When Bi2Se3 (R-3m) is measured, the band gap is 0.3 eV (298 K) and the density is 7.51 g/cm³ (298 K). According to HSE06+D3, rhombohedral bismuth(III) selenide [R-3m, no. 166] has a calculated least direct gap of 0.75 eV, a density of 7.81 g/cm³ and an energy above competing phases of -61 meV/atom. At the DFT-HSE06 level, HfRhBi [F-43m] shows a calculated least direct gap of 0.84 eV. According to DFT-HSE06, rhombohedral yttrium actinium telluride (YAc3Te6) [R-3c, no. 167] has a calculated least direct gap of 1.66 eV. According to DFT-HSE06, Y2Cr2O7 pyrochlore has a calculated least direct gap of 2.22 eV. According to DFT-HSE06, cubic rubidium hexaiodostannate has a calculated least direct gap of 0.68 eV. According to DFT-HSE06, monoclinic rubidium gold iodide (RbAuI3) [C2/m, no. 12] has a calculated least direct gap of 1.28 eV. At the DFT-HSE06 level, hexagonal calcium tin phosphide (CaSn2P2) [P63/mmc, no. 194] shows a calculated least direct gap of 1.49 eV. At the DFT-HSE06 level, tetragonal Fr2GeRnF6 [I4/mmm, no. 139] shows a calculated least direct gap of 6.75 eV. At the r2SCAN+rVV10 level, trigonal Mg2BC2N2(CN) [P3m1, no. 156] shows a calculated least direct gap of 0.60 eV. According to DFT-HSE06, triclinic yttrium ruthenium iodide (Y6RuI10) [P-1, no. 2] has a calculated least direct gap of 0.74 eV. According to r2SCAN+rVV10, Mn2CrO4 [Fd-3m] has a calculated least direct gap of 0.69 eV. At the DFT-HSE06 level, Na2PtC2 [P-3m1] shows a calculated least direct gap of 1.00 eV. According to DFT-HSE06, CsLaS2 [P63/mmc] has a calculated least direct gap of 3.61 eV. At the DFT-HSE06 level, orthorhombic Rb2Be3(CN2)4 [C222, no. 21] shows a calculated least direct gap of 5.10 eV. Experiment gives NaNbO3 (Pbcm) a smallest direct gap of 4.45 eV (295 K, spectroscopic ellipsometry). At the DFT-HSE06 level, ilmenite-type sodium niobium oxide [R-3, no. 148] shows a calculated least direct gap of 5.66 eV. At the DFT-HSE06 level, orthorhombic cesium lutetium cadmium sulfide (CsLuCdS3) [Cmcm, no. 63] shows a calculated least direct gap of 3.76 eV. According to DFT-HSE06, PbAu2Cl4 [P4/mmm] has a calculated least direct gap of 2.92 eV, a density of 5.94 g/cm³ and an energy above competing phases of 37 meV/atom. According to DFT-HSE06, Cs3RbBr4 [Im-3m] has a calculated least direct gap of 5.51 eV. At the DFT-HSE06 level, orthorhombic barium copper selenide (BaCuSe2) [Cmce, no. 64] shows a calculated least direct gap of 0.85 eV. At the r2SCAN+U level, monoclinic sodium manganese fluoride (NaMnF5) [C2/c, no. 15] shows a calculated least direct gap of 2.38 eV. At the DFT-HSE06 level, orthorhombic AcPoCl [Pnma, no. 62] shows a calculated least direct gap of 1.77 eV. At the DFT-PBE level, K2NaInF6 double perovskite shows a calculated least direct gap of 5.27 eV. At the DFT-HSE06 level, RhVO4 [P-421m] shows a calculated least direct gap of 1.44 eV. According to DFT-HSE06, cubic antimony(III) telluride (Sb2Te3) [I-43d, no. 220] has a calculated least direct gap of 1.57 eV. At the DFT-HSE06 level, tetragonal potassium platinum hydride (K2PtH4) [P4/mmm, no. 123] shows a calculated least direct gap of 2.29 eV. At the HSEsol level, orthorhombic rubidium beryllium gold sulfide (RbBeAuS2) [Cmme, no. 67] shows a calculated least direct gap of 1.98 eV, a calculated band gap with spin-orbit coupling of 1.71 eV, a density of 5.25 g/cm³ and an energy above competing phases of 33 meV/atom. According to DFT-HSE06, rhombohedral holmium yttrium oxide (HoYO3) [R32, no. 155] (remark: 4f levels left out) has a calculated least direct gap of 6.17 eV. At the DFT-HSE06 level, LuTaO4 [I41/a] shows a calculated least direct gap of 6.16 eV. According to DFT-HSE06, tetragonal rubidium nickel hydride (Rb2NiH2) [I4/mmm, no. 139] has a calculated least direct gap of 1.01 eV. According to DFT-HSE06, rhombohedral gold indium phosphide (Au3In3P4) [R3m, no. 160] has a calculated least direct gap of 0.99 eV. At the r2SCAN+U level, Ca3MnO4 [C2/m] shows a calculated least direct gap of 3.63 eV. According to DFT-r2SCAN, triclinic FeAu(CO3)2 [P-1, no. 2] has a calculated least direct gap of 0.85 eV.